{"compound": "SnSr2O2SeS", "space_group": "Cm", "system": "under biaxial strain of -0.5% in the (100) plane", "method": "PET-OMAD-S (machine-learned potential)", "volume [Å³ per atom]": 20.2}
{"compound": "antiperovskite Sc3InN", "space_group": "Pm-3m", "method": "HSE06 hybrid DFT", "volume [Å³ per atom]": 17.6, "measured": "volume 17.60 Å³/atom (diffraction)"}
{"compound": "GaCuPdIr", "space_group": "F-43m", "system": "under biaxial strain of +2% in the (001) plane", "method": "rev-vdW-DF2", "volume [Å³ per atom]": 14.0}
{"compound": "Zn5S4Te", "space_group": "R3m", "method": "DFT (PBEsol)", "volume [Å³ per atom]": 20.8}
{"compound": "Ba2HfZrO6", "space_group": "Fm-3m", "system": "-2% biaxial strain in the (001) plane", "method": "BEEF-vdW", "volume [Å³ per atom]": 14.6}
{"compound": "In6PAs4Sb", "space_group": "P3m1", "method": "GFN1-xTB (tight binding)", "volume [Å³ per atom]": 28.8}
{"compound": "TiRhPdAg", "space_group": "Pmmm", "method": "r2SCAN meta-GGA", "volume [Å³ per atom]": 15.0}
{"compound": "CaSb2SnO6", "space_group": "R3", "method": "r2SCAN meta-GGA", "remark": "doubtful", "volume [Å³ per atom]": 16.5}
{"compound": "SnCo2Mn", "space_group": "P4/mmm", "method": "HSEsol", "remark": "doubtful", "volume [Å³ per atom]": 13.7, "measured": "SnCo2Mn (Fm-3m): volume 13.57 Å³/atom (diffraction)"}
{"compound": "Hf3Si2", "space_group": "P4/mbm", "system": "-1% biaxial strain in the (110) plane", "method": "HSE03", "volume [Å³ per atom]": 17.8}
{"compound": "Zn2MgAs2", "space_group": "P-3m1", "method": "PET-OMat-S (machine-learned potential)", "volume [Å³ per atom]": 19.7}
{"compound": "AlGa4As2Sb3", "space_group": "Cm", "method": "r2SCAN meta-GGA", "volume [Å³ per atom]": 26.4}
{"compound": "Pb2FeMnLa", "space_group": "I-4m2", "method": "HSE03", "remark": "not the ground state", "volume [Å³ per atom]": 25.5}
{"compound": "indium monosulfide", "space_group": "R-3m", "method": "DFT-LDA", "volume [Å³ per atom]": 25.2, "measured": "InS (Pnnm): volume 23.29 Å³/atom (diffraction)"}
{"compound": "NaBiSe2", "space_group": "R-3m", "method": "PET-OMat-S (machine-learned potential)", "volume [Å³ per atom]": 27.6}
{"compound": "ZrHfCN", "space_group": "Pmn21", "method": "r2SCAN meta-GGA", "volume [Å³ per atom]": 12.9}
{"compound": "copper aluminum disulfide", "space_group": "P3m1", "method": "DFT (PBEsol)", "volume [Å³ per atom]": 16.1, "measured": "CuAlS2 (I-42d): volume 18.57 Å³/atom (diffraction)"}
{"compound": "SnMnNa2S4", "space_group": "I-4", "system": "under biaxial strain of +1% in the (001) plane", "method": "HSE06 hybrid DFT", "volume [Å³ per atom]": 25.9}
{"compound": "Y2SiSe", "space_group": "P4/mmm", "method": "r2SCAN meta-GGA", "volume [Å³ per atom]": 24.5}
{"compound": "TiTa4N5", "space_group": "P-6m2", "method": "DFT (PBEsol)", "volume [Å³ per atom]": 10.4}
{"compound": "MgZnCs2I2Br4", "space_group": "I4/mmm", "method": "MACE-MPA-0+D3(BJ) (machine-learned potential)", "volume [Å³ per atom]": 33.3}
{"compound": "Y3GeSe2", "space_group": "C2/m", "method": "r2SCAN meta-GGA", "volume [Å³ per atom]": 24.6}
{"compound": "HfW3B4", "space_group": "Pmm2", "method": "GAM", "volume [Å³ per atom]": 10.6}
{"compound": "GaCuAg4As", "space_group": "P4/mmm", "method": "DFT (PBEsol)", "volume [Å³ per atom]": 16.9}